Within GW (G0W0@PBE), BiAsSe<sub>2</sub>Te (No. 160) (on the lattice of BiSbSe2Te) is found to have a calculated minimum direct band gap of 0.693 eV.

WMo3Se2Te6 (P3m1) (-1.5% uniaxial strain along [0001]) was studied in rVV10, where its calculated minimum direct band gap equals 0.871 eV.

Within GLLB-SC, InAlPAs (No. 160) (+1% biaxial strain in the (0001) plane) is found to have a calculated minimum direct band gap of 1.721 eV.

Within r2SCAN+D3(BJ), H<sub>4</sub>SnN<sub>2</sub>F<sub>2</sub> (No. 12) (+2.25% shear strain between [001] and [010]) is found to have a calculated minimum direct band gap of 3.883 eV.

ordered Si<sub>0.625</sub>Ge<sub>0.375</sub> (No. 215) (-2.4% biaxial strain in the (111) plane) was studied in GW (G0W0@PBE), where its calculated minimum direct band gap equals 0.694 eV.

Within HSE06@PBE, ordered Hg<sub>0.5</sub>Zn<sub>0.5</sub>S (No. 8) (+0.8% biaxial strain in the (001) plane) is found to have a calculated minimum direct band gap of 1.457 eV.

ordered In<sub>0.5</sub>Ga<sub>0.5</sub>N (No. 115) (+1.8% shear strain between [110] and [001]) was studied in GW (G0W0@PBE), where its calculated minimum direct band gap equals 0.885 eV. Measurements on In0.5Ga0.5N (alloy, wurtzite, P63mc) find a band gap of 1.75 eV (film, 295 K, optical absorption).

Bi<sub>2</sub>O<sub>2</sub>ICl (No. 31) was studied in r2SCAN+D3(BJ), where its calculated minimum direct band gap equals 2.434 eV.

Sn<sub>2</sub>S<sub>3</sub>O<sub>12</sub> (No. 148) (-2% biaxial strain in the (0001) plane) was studied in HSE06@PBE, where its calculated minimum direct band gap equals 4.331 eV.

PHF<sub>2</sub> (No. 19) (at 6 GPa) was studied in HSE06@PBE, where its calculated minimum direct band gap equals 3.245 eV.

In<sub>4</sub>PAs<sub>2</sub>Sb (No. 6) was studied in mBJ, where its calculated minimum direct band gap equals 0.558 eV.

Y<sub>3</sub>Ga<sub>4</sub>N<sub>7</sub> (No. 12) was studied in DFT-PBE, where its calculated minimum direct band gap equals 1.765 eV.

Within HSE06@PBE, ordered Hf<sub>0.25</sub>Zr<sub>0.75</sub>O<sub>2</sub> (No. 6) (+2.4% biaxial strain in the (001) plane) is found to have a calculated minimum direct band gap of 6.307 eV.

Within HSE06@PBE, HfSnO4 (Cmmm) (+3% uniaxial strain along [100], other dimensions held) is found to have a calculated minimum direct band gap of 3.597 eV.

NbS2Cl2 (C2/m) (-2.4% uniaxial strain along [100], other dimensions held) was studied in DFT (LDA), where its calculated minimum direct band gap equals 1.010 eV.

Within DFT-r2SCAN, wurtzite GaN (No. 186) (+2.4% biaxial strain in the (11-20) plane) is found to have a calculated minimum direct band gap of 1.917 eV. In experiments on unstrained GaN (hexagonal, P63mc), the band gap is 3.4 eV.

Within GW (G0W0@PBE), GaAl2As3 (I-4m2) (+2% uniaxial strain along [001]) is found to have a calculated minimum direct band gap of 2.123 eV.

Within HSE06@PBE, ordered W<sub>0.75</sub>Mo<sub>0.25</sub>Se<sub>2</sub> (No. 25) (+4.5% biaxial strain in the (010) plane) is found to have a calculated minimum direct band gap of 1.492 eV.

Li4NCl (R-3m) (-3% biaxial strain in the (0001) plane, other dimensions held) was studied in HSE06@PBE, where its calculated minimum direct band gap equals 3.276 eV.

Within DFT-HSE06, a 2D sheet of SnBiSbSe<sub>4</sub> is found to have a calculated minimum direct band gap of 1.047 eV.

ordered PbS<sub>0.5</sub>Se<sub>0.5</sub> (No. 129) (+2.25% shear strain between [100] and [001]) was studied in DFT-HSE06, where its calculated minimum direct band gap equals 0.756 eV. When unstrained PbS0.5Se0.5 (alloy, Fm-3m) is measured, the band gap is 0.33 eV (300 K).

Within DFT (LDA), a sheet of ZrSn3S8 (-1.2% biaxial strain in its plane) is found to have a calculated minimum direct band gap of 1.123 eV.

InSbNP (No. 156) was studied in HSE06@PBE, where its calculated minimum direct band gap equals 0.814 eV.

W<sub>2</sub>MoSi<sub>6</sub> (No. 21) was studied in PBE0, where its calculated minimum direct band gap equals 1.716 eV.

Within HSE06@PBE, ordered ZnS<sub>0.5</sub>Se<sub>0.5</sub> (No. 156) (+2% uniaxial strain along [11-20]) is found to have a calculated minimum direct band gap of 2.314 eV.

Within DFT-r2SCAN, MgCd<sub>2</sub>Zn<sub>3</sub>O<sub>6</sub> (No. 8) (+1.2% biaxial strain in the (100) plane) is found to have a calculated minimum direct band gap of 0.975 eV.

Within PBE0@PBE, Al<sub>5</sub>InAs<sub>3</sub>P<sub>3</sub> (No. 1) (+1.2% uniaxial strain along [100]) is found to have a calculated minimum direct band gap of 2.934 eV.

orthorhombic BaTiO<sub>3</sub> (at 4 GPa) was studied in DFT-PBE, where its calculated minimum direct band gap equals 2.570 eV. When BaTiO3 (tetragonal, P4mm) at ambient pressure is measured, the smallest direct gap is 3.05 eV (single crystal, 298 K, from k^2 extrapolation, optical absorption edge).

Within DFT-r2SCAN, SiO<sub>2</sub> (No. 180) (-1.2% biaxial strain in the (0001) plane) is found to have a calculated minimum direct band gap of 6.366 eV. When unstrained SiO2 (P42/mnm) is measured, the optical gap is 8.75 eV (single crystal, 290 K, optical absorption threshold).

ZrSiC<sub>2</sub> (No. 160) (+0.75% uniaxial strain along [0001]) was studied in HSE06@PBE, where its calculated minimum direct band gap equals 1.823 eV.

NaLiBi<sub>2</sub>O<sub>6</sub> (No. 146) was studied in HSE06@PBE, where its calculated minimum direct band gap equals 2.758 eV.

Within revPBE, GaYN<sub>2</sub> (No. 156) is found to have a calculated minimum direct band gap of 1.056 eV.